Calculated properties

Task: estimate the PBE result for Hf2VW3 (No. 166).
Answer: density ρ 14.87 g/cm3, formation energy with respect to competing phases -34 meV per atom, energy of cohesion 7.39 eV atom⁻¹ and DOS at EF 0.51 per eV per atom

Task: estimate the r2SCAN result for Li2CaYbBi2 (No. 164).
Answer: average volume per atom 26 Å3/atom

Q: What does r2SCAN give for BaIBr (No. 62)?
A: The enthalpy of formation is -2.4 eV atom⁻¹.

Q: What does PBE give for rhombohedral perovskite LaGaO3?
A: The magnetic moment per atom is 0.0 μ_B/atom.

Q: What does r2SCAN linear response give for Sr2FeRhO6 (No. 123) (transition: Curie)?
A: The Weiss constant θ from linear-response Jij is 891 K and the magnon band width W_mag (linear-response method) is 151 meV.

Q: What does r2SCAN+rVV10 give for CsRbK4P2 (No. 166)?
A: The enthalpy of formation is -0.4 eV atom⁻¹.

Task: estimate the r2SCAN result for Sc2CoGa8 (No. 123).
Answer: bulk modulus K 96 GPa

Q: What does PBE give for KNi2TeO6 (No. 4)?
A: The maximum atomic magnetic moment μ_max is 1.51 Bohr magnetons, the volume magnetization μ0M is 0.00 T and the E(lowest non-FM order) − E(FM) is -8 meV per magnetic atom.

Q: What does r2SCAN give for UAu2Al2 (No. 12)?
A: The density ρ is 10.66 g/cm3, the formation energy with respect to competing phases is 148 meV per atom, the energy of cohesion is 4.28 eV atom⁻¹ and the DOS at EF is 0.65 per eV per atom.

Task: estimate the r2SCAN result for OsInGa2 (No. 113).
Answer: average volume per atom 19 Å3/atom

Experiment gives AuIn2 (Fm-3m) a band gap of 0 eV (a metal, no gap).
Q: What does r2SCAN give for AuIn2 (No. 139)?
A: The calculated energy band gap is 0.0 eV.

In the lab, CrF4 (P42/mnm) shows a formation enthalpy of -1203 kJ/mol (give or take 0.027, at 298 K, from gas-phase and heterogeneous equilibria).
Q: What does r2SCAN give for α-CrF4 (No. 136)?
A: The enthalpy of formation is -2.7 eV atom⁻¹.

Task: estimate the PBE result for Cs2LiBS3 (Pc).
Answer: density ρ 2.40 g/cm3, formation energy with respect to competing phases 26 meV per atom and energy of cohesion 3.70 eV atom⁻¹

Task: estimate the PBE result for LiHgSBr (Pmma).
Answer: magnetic moment per atom 0.0 μ_B/atom

Q: What does r2SCAN+rVV10 give for VTcI6 (P42/m)?
A: The average volume per atom is 37 Å3/atom.

Task: estimate the HSE06 result for LuYCu2Te4 (No. 10).
Answer: calculated energy band gap 0.6 eV

Task: estimate the r2SCAN+rVV10 result for Tm2TeO6 (P-31m).
Answer: enthalpy of formation -2.6 eV atom⁻¹

Q: What does r2SCAN give for Sr2CrRuO6 (No. 127)?
A: The maximum atomic magnetic moment μ_max is 2.01 Bohr magnetons, the volume magnetization μ0M is 0.00 T and the abs(P(EF)) is 0.0 %.

Q: What does r2SCAN give for LiMnCo2 (No. 225)?
A: The enthalpy of formation is 0.3 eV atom⁻¹.

Q: What does r2SCAN+U give for RbCuCoF6 (Cc)?
A: The average volume per atom is 15 Å3/atom.

Measurements on BiCrO3 (perovskite, C2/c) find a density of 8.715 g/cm³ (from unit-cell volume).
Task: estimate the r2SCAN+U result for BiCrO3 (No. 5).
Answer: density ρ 6.92 g/cm3 and formation energy with respect to competing phases 255 meV per atom

Q: What does r2SCAN+U+rVV10 give for KNiBrCl2 (No. 123)?
A: The calculated energy band gap is 2.1 eV.

Task: estimate the r2SCAN+U result for Ag2Fe3O2F7 (No. 46).
Answer: enthalpy of formation -2.0 eV atom⁻¹

Task: estimate the PBE+U result for LiV2F6 (No. 102).
Answer: density ρ 3.46 g/cm3